Calculated properties

PdCd [Pnma] by DFT-PBEsol → average volume per atom 16.6 Å³/atom [experiment: PdCd (P4/mmm): volume 16.64 Å³/atom (diffraction)]
monoclinic S1 Se5 Ti1 Zr2 [Cm, no. 8], at a pressure of 0.5 GPa by BEEF-vdW → average volume per atom 25.1 Å³/atom
cubic O3 Ra1 Sn1 [Pm-3m, no. 221] by r²SCAN+D3(BJ)-ATM → average volume per atom 14.5 Å³/atom
orthorhombic Nb2 Ni1 Pt1 [Cmmm, no. 65] by vdW-DF2 → average volume per atom 16.6 Å³/atom
orthorhombic Ge5 Pb3 [Amm2, no. 38] by PET-OMat-S (machine-learned potential) (remark: doubtful: it relaxed to a cell whose proportions differ from the given one's by over 8%) → average volume per atom 30.9 Å³/atom
tetragonal ordered Hg0.6Zn0.4Te [I-4m2, no. 119], ε_[001] = +2.4%, uniaxial by DFT (LDA) → average volume per atom 31.3 Å³/atom
SiO2 [P6322], +1.6% uniaxial strain along [0001] by DFT-r2SCAN → average volume per atom 15.7 Å³/atom [experiment: unstrained SiO2 (P3221): volume 12.54 Å³/atom (diffraction)]
tetragonal Ge1 Hf2 O8 Zr1 [I-42m, no. 121] by DFT-PBEsol → average volume per atom 10.7 Å³/atom